Computed values

Ba2Mg (space group I4/mcm, No. 140) by MACE-MPA-0 (machine-learned potential) -> volume 50.4 Å³/atom
AgGaTe2 (space group I-42d) by DFT (PBEsol) -> volume 29.8 Å³/atom [measured: volume 29.51 Å³/atom (diffraction)]